First-principles data

r2SCAN run on cubic molybdenum mononitride [P-43m, No. 215] finished: cell volume per atom = 10.2 Å³/atom [experimental value: MoN (P63mc): volume = 10.01 Å³/atom (diffraction)]
r2SCAN run on tetragonal Sc4MoN4 [I4/mmm, No. 139] finished: cell volume per atom = 12.2 Å³/atom
HSE06+D3 run on monoclinic LaCr3As3 [P2_1/m, No. 11] finished: cell volume per atom = 18.5 Å³/atom
r2SCAN run on trigonal ScIn4N5 [P3m1, No. 156] finished: cell volume per atom = 14.8 Å³/atom
r2SCAN+rVV10 run on VNi3P3 [Pbam] finished: cell volume per atom = 12.3 Å³/atom
r2SCAN+rVV10 run on hexagonal Si2Sb3 [P-6m2, No. 187] finished: cell volume per atom = 25.9 Å³/atom
r2SCAN run on Tl2RaGeTe4 [P21/c] finished: cell volume per atom = 39.1 Å³/atom
r2SCAN run on trigonal Ti6Fe7Zn5 [P-3m1, No. 164] finished: cell volume per atom = 13.8 Å³/atom
r2SCAN run on orthorhombic Ta5B3 [Cmcm, No. 63] finished: cell volume per atom = 12.9 Å³/atom
r2SCAN+rVV10 run on triclinic Ti2TaS5 [P-1, No. 2] finished: cell volume per atom = 18.2 Å³/atom
r2SCAN+rVV10 run on orthorhombic Zn2OS [Pna2_1, No. 33] finished: cell volume per atom = 15.1 Å³/atom
r2SCAN run on monoclinic Ho4Ga2AlSi2 [C2/m, No. 12] finished: cell volume per atom = 21.3 Å³/atom
r2SCAN+rVV10 run on In2Hf2(Se2)(P2Se6)Se4 [C2/m] finished: cell volume per atom = 26.0 Å³/atom
r2SCAN+U run on triclinic Cu2FeAlO5 [P1, No. 1] finished: cell volume per atom = 10.2 Å³/atom
r2SCAN+U run on Ba2BiCoO5 [Ima2] finished: cell volume per atom = 16.8 Å³/atom
r2SCAN+U run on rhombohedral Mn2FeRuO6 [R-3, No. 148] finished: cell volume per atom = 10.7 Å³/atom